- BiScSe2Te (R3m): DFT (LDA) lowest optical phonon at the zone centre (negative if imaginary) 52.68 cm⁻¹
- Fe4PtNi2 (R-3m): EAM (force field) bulk modulus 186 GPa
- Ga6PAs2Sb3 (Pm), on the lattice of In6PAs2Sb3: DFT-PBEsol mean distance to the nearest neighbour 2.634 Å, mean distance from the Ga site to its 4 nearest neighbours 2.717 Å
- InAgO (#67): DFT-PBEsol density 7.343 g/cm³, mean distance to the nearest neighbour 2.148 Å, lattice constant b 8.672 Å
- alpha-NaFeO2-type SrHfN2 (R-3m): AM05 lowest optical phonon at the zone centre (negative if imaginary) 92.90 cm⁻¹
- antifluorite lithium telluride (#225): B3LYP computed band gap 4.37 eV
- CuPt-ordered InGaP2 (R3m): DFT-PBE (remark: without LO-TO splitting) top optical phonon 338 cm-1; vs expt.: InGaP2 (alloy, F-43m): highest zone-centre phonon = 372 cm⁻¹ (infrared transmission)
- β-tungsten monoboride (#63): WC density of states within about 0.2 eV of the Fermi level 0.396 states/eV per atom, mean Fermi velocity 6.667 10⁵ m/s
- ordered Cd$_{0.5}$Zn$_{0.5}$ (#187): r2SCAN+D3(BJ) density of states within about 0.2 eV of the Fermi level 0.246 states/eV per atom, mean Fermi velocity 12.74 10⁵ m/s
- LaPd$_2$Ga$_3$ (#191), (10$\bar{1}$0) biaxial strain, ε = +2.4%: DFT-PBE volume 19.5 Å³/atom; vs expt.: unstrained LaPd2Ga3 (P6/mmm): volume = 18.29 Å³/atom (diffraction)
- FeCoNi (Amm2), +3% biaxial strain in the (001) plane: DFT-PBEsol net moment 1.61 μB/atom; vs expt.: unstrained Fe0.333Co0.333Ni0.333 (alloy, Fm-3m): saturation moment per atom = 1.702 μB (5 K, SQUID magnetometry)
- δ-tungsten carbide: DFT-PBEsol lattice constant a 2.898 Å, lattice constant c 2.828 Å, density 15.81 g/cm³, mean distance to the nearest neighbour 2.191 Å; vs expt.: a = 2.907, c = 2.837 Å (hexagonal), density = 15.5 g/cm³ (ceramic, true specific gravity)
- NbMoReWS$_8$ (#25): PET-OMat-S (machine-learned potential) (remark: doubtful: it includes the strain energy of another functional's geometry) energy of formation -0.76 eV/atom
- K2S2O4ClF (Pm), -3% uniaxial strain along [100]: DFT-PBEsol (remark: doubtful) mean electron mass 0.42 m_e
- K2ZnVO4 (Cmc21): DFT-r2SCAN largest spin moment on one atom 0.940 μB
- ordered In$_{0.5}$Al$_{0.5}$N (#8), under uniaxial strain of +3% in the [100] direction, other dimensions fixed: RPBE energy relative to the unstrained cell 8.832 meV/atom, uniaxial stress, positive in tension 7.105 GPa
- KNa$_2$AuO$_2$ (#107): DFT-PBEsol static permittivity 8.4
- TaVO$_5$ (#11): DFT-r2SCAN hole mass (harmonic mean over directions) 2.421 m_e
- Na$_2$YTe$_2$F (#65): DFT-r2SCAN (remark: doubtful: it includes the strain energy of another functional's geometry) energy of formation -1.90 eV/atom
- K$_2$Na$_2$OI$_2$ (#139), shear strain of +3.6% between the [100] and [001] directions: DFT-r2SCAN energy relative to the unstrained cell 0.760 meV/atom, shear stress 0.220 GPa
- IrCo (#166): DFT (LDA) (remark: not the ground state) net moment 0.69 μB/atom
- tetragonal rutile tin dioxide: DFT (LDA) (remark: without LO-TO splitting) top optical phonon 755 cm-1; vs expt.: highest zone-centre phonon = 779.2 cm⁻¹ (rutile, powder, Raman)
- CoZrP2 (P4/nmm), +2% uniaxial strain along [001]: DFT-PBE (remark: without LO-TO splitting) top optical phonon 381 cm-1
- ordered Cd$_{0.5}$Hg$_{0.5}$Br$_2$ (#115): r2SCAN+D3(BJ) mean electron mass 0.32 m_e
- wurtzite GaN (P63mc), -1.5% biaxial strain in the (0001) plane: DFT-PBEsol lowest optical phonon at the zone centre (negative if imaginary) 134.1 cm⁻¹, mean electronic relative permittivity 5.740, long-wavelength refractive index (mean over directions) 2.396; vs expt.: unstrained GaN (wurtzite, P63mc): electronic permittivity = 5.4, refractive index = 2.3 (at 1550 nm)
- Ta$_2$O$_5$ (tantala) (#65), uniaxially strained by +3% along [001]: DFT (LDA) energy relative to the unstrained cell 26.54 meV/atom, uniaxial stress, positive in tension 20.67 GPa
- Cs2IBr (R-3m): DFT-PBE lowest optical phonon at the zone centre (negative if imaginary) 40.21 cm⁻¹, mean electronic relative permittivity 2.615
- VWSi4 (Cmmm), +0.5% uniaxial strain along [100]: PET-OMAD-S (machine-learned potential) energy relative to the unstrained cell 0.392 meV/atom, uniaxial stress, positive in tension 1.933 GPa
- Al$_4$TeSe$_2$S (#156), fixed Ga$_4$TeSe$_2$S cell: SevenNet-l3i5+D3(BJ) (machine-learned potential) (remark: without LO-TO splitting) top optical phonon 512 cm-1
- TlGaSeTe (#156): PET-OMAD-S+D3(BJ) (machine-learned potential) energy of formation -0.17 eV/atom
- ordered Hf$_{0.5}$Zr$_{0.5}$N (#123), (001) biaxial strain, ε = +1.6%: DFT-PBEsol (remark: without LO-TO splitting) top optical phonon 539 cm-1
- AgCu$_2$Sn (#38), (100) biaxial strain, ε = +1.5%: DFT-PBEsol longest distance from Cu to its first shell of neighbours 3.134 Å